Simulation summary

Co₂FeO₃F [C2/m] | r2SCAN+U+rVV10 | theoretical minimum direct band gap: 1.95 eV
CoIn₂ [Fddd] | r2SCAN | mean atomic volume: 18.5 A^3/atom; vs measured: volume = 18.46 Å³/atom (diffraction)
Rh₃Sn [P4/mmm] | PBE | ΔH_f: -0.26 eV atom⁻¹
BaTiN₂ [I4̄2d] | r2SCAN | mass per unit volume: 5.19 g/cm³ | formation energy ΔE_cp relative to the most competing phases: 58 meV per atom | crystal binding energy relative to isolated atoms: 5.54 eV atom⁻¹
Ga₂B₃P₅O₂₀ [C2], gap: HSE06, wavelength: 589, thickness: 500 | r2SCAN with independent particles and HSE06's gap, where absorption reaches 1 per μm (remark: by direct transitions alone, 0.40 eV above the indirect gap) | E(α = 1 μm⁻¹): 8.07 eV
Rb₂FeI₄ [P2₁/m] | r2SCAN+rVV10 | mass per unit volume: 4.12 g/cm³ | formation energy ΔE_cp relative to the most competing phases: 9 meV per atom | crystal binding energy relative to isolated atoms: 2.89 eV atom⁻¹
PrNiGe2 [Cmcm] | PBE (remark: 4f moments left out) | net spin moment: 0.00 Bohr magnetons per atom; vs measured: saturation moment per atom = 0.6375 μB (along b, 5 K, SQUID magnetometry at 5 T along the easy b axis)
Ti₆Mn₇H₂ [C2/m] | PBEsol | net spin moment: 0.00 Bohr magnetons per atom
Rh₃Sn₂Ge₂ [I2₁3] | r2SCAN | ΔH_f: -0.12 eV atom⁻¹
Y2NiPt [Pmc21] | r2SCAN | bulk modulus: 96 GPa
RhAl₂ [P4/mmm] | r2SCAN | ΔH_f: -0.75 eV atom⁻¹
PbBPO5 [P3121] | HSE06 | theoretical minimum direct band gap: 6.11 eV | theoretical fundamental gap including spin–orbit effects: 5.41 eV | mass per unit volume: 5.69 g/cm³ | formation energy ΔE_cp relative to the most competing phases: -5 meV per atom
GdAl2Si2 [P-3m1] | PBE | shear modulus: 40 GPa | modulus of elasticity in tension: 103 GPa
NaBiV₂O₆ [I4mm] | r2SCAN+U | net spin moment: 0.00 Bohr magnetons per atom
KMoF₆ [Immm] | r2SCAN+U | mass per unit volume: 2.22 g/cm³ | formation energy ΔE_cp relative to the most competing phases: 20 meV per atom
AuAs [P2₁2₁2₁] | r2SCAN+rVV10 | ΔH_f: 0.15 eV atom⁻¹